Computed values

Formula  Space group  measured  Method  G [GPa]  E [GPa]
rhombohedral KSc₂Zr₂C₃F₂  R3̄m  -  r2SCAN+rVV10  71  178
Pb4TiIr3O14  R-3m  -  DFT-r2SCAN  90  229
tetragonal lanthanum copper iodide (LaCuI₄)  P4/nbm  -  r2SCAN+D4  8  21
monoclinic intermetallic GdDy₃Ni₄  Pm  -  DFT-r2SCAN  20  56
orthorhombic magnesium tin sulfide (Mg₂SnS₄)  Pnma  -  DFT-r2SCAN  29  73
tetragonal intermetallic MnFe₅Ir₂  P4/mmm  -  DFT-r2SCAN  66  178
cubic zirconium niobium nitride (Zr₇Nb₂N₉)  Fm3̄m  -  DFT-r2SCAN  133  343
trigonal Ta₇B₂C₆  P3̄m1  -  DFT-r2SCAN  225  553
rhombohedral lutetium hafnium nitride (Lu₃HfN₄)  R3̄m  -  DFT-r2SCAN  167  396
Ba2O(N3)F  C2/c  -  r2SCAN+rVV10  16  43
monoclinic calcium protactinium nitride (Ca₂PaN₃)  C2/m  -  DFT-r2SCAN  76  192
orthorhombic AlO(OH) (aluminium oxyhydroxide)  Pmn2₁  shear modulus = 145.2 GPa (single crystal, Brillouin scattering)  DFT-r2SCAN  150  350
monoclinic W₃Te₂Se₄  C2/m  -  DFT-r2SCAN  18  45
CuAlTe2  Pna21  -  r2SCAN+rVV10  27  69
Ce7Ni2O16  I41/amd  -  r2SCAN+U  73  193
rhombohedral Ba₃TeO₆ (barium orthotellurate)  R3̄  -  r2SCAN+rVV10  20  55